compound; space group; case; theory; result; measured
In2Te5; I4/m; -3% biaxial strain in the (001) plane; HSE12s; "calculated Eg^dir 1.525 eV; E(ε) − E(0) 6.815 meV per atom; average in-plane normal stress (+ tensile, − compressive) -1.159 GPa"; -
tetragonal BeZn2CdSe4; P-42m, No. 111; -; GW (G0W0@r2SCAN); calculated Eg^dir 2.738 eV; -
orthorhombic SrCaCl4; Cmmm, No. 65; -; HSE06 hybrid DFT; calculated Eg^dir 6.611 eV; -
Mg2Hg2Se3Te; P3m1; -; N12-SX; "calculated Eg^dir 0.796 eV; reciprocal of the direction-averaged inverse hole effective mass 0.222 mₑ"; -
rhombohedral GaAlB3N5; R3m, No. 160; at 20 gigapascals; r2SCAN meta-GGA; calculated Eg^dir 4.025 eV; -
Mg2STe; R3m; +4.5% shear strain between [1-100] and [0001]; HSE06 hybrid DFT; calculated Eg^dir 2.308 eV; -
orthorhombic MgCdSTe; Pmm2, No. 25; (001)-plane biaxial strain: -4.5%, cell clamped out of plane; MVS; calculated Eg^dir 2.162 eV; -
trigonal AgAlS2; P3m1, No. 156; biaxially strained by -0.5% in the (10-10) plane; r2SCAN meta-GGA; calculated Eg^dir 2.455 eV; AgAlS2 (I-42d): band gap = 3.19 eV (the energy of the direct band-edge exciton, at 300 K, by thermoreflectance spectroscopy, on a single crystal)
monoclinic PtAs2; C2/c, No. 15; -; LAK; calculated Eg^dir 1.293 eV; -
cubic CrAl4; Im-3m, No. 229; -; HSE06 hybrid DFT; calculated Eg^dir 0.344 eV; -
triclinic CsRbHOCl; P1, No. 1; -; HSE06 hybrid DFT; calculated Eg^dir 4.905 eV; -
monoclinic K4BaSnSe2Te2; Pm, No. 6; -; PBEsol+D3(BJ); calculated Eg^dir 1.207 eV; -
YLiO2; P63/mmc; -; HSE06 hybrid DFT; calculated Eg^dir 4.859 eV; -
Nb2O2IBr3; P1; +1% uniaxial strain along [010]; rVV10; calculated Eg^dir 0.846 eV; -
orthorhombic In3AlP2Sb2; Pmm2, No. 25; in the unit cell of In3AlAs2Sb2; GW (G0W0@HSE06); calculated Eg^dir 0.583 eV; -
monoclinic InAlS2; Cc, No. 9; in the unit cell of InAlSe2; B1WC; calculated Eg^dir 2.517 eV; -